r2SCAN run on A-site-ordered perovskite CaCu3V4O12 finished: net magnetization = 0.05 μ_B/atom
HSE06 run on Ag2CdGeTe2S2 (C2) finished: calculated band gap = 1.06 eV
r2SCAN run on LiIrAl2 (Fm-3m) finished: average volume per atom = 13.5 Å³ per atom [experiment: volume = 13.54 Å³/atom (diffraction)]
r2SCAN+rVV10 run on K16SnSi7Se8S16 (Cm) finished: net magnetization = 0.00 μ_B/atom
r2SCAN run on FeNb3S6 (P6_322) finished: bulk modulus B = 83 GPa
revTPSS run on Pd3Te2 (R32) finished: net magnetization = 0.00 μ_B/atom
r2SCAN run on C15 HfW2 (Fd-3m) finished: H2O adsorption energy using the regularized-restored SCAN (r²SCAN) functional = -1.12 eV
r2SCAN+rVV10 run on KAlTe2 (I4/mcm), (110) surface plane (remark: may be polar) finished: γ_surf = 0.87 J/m^2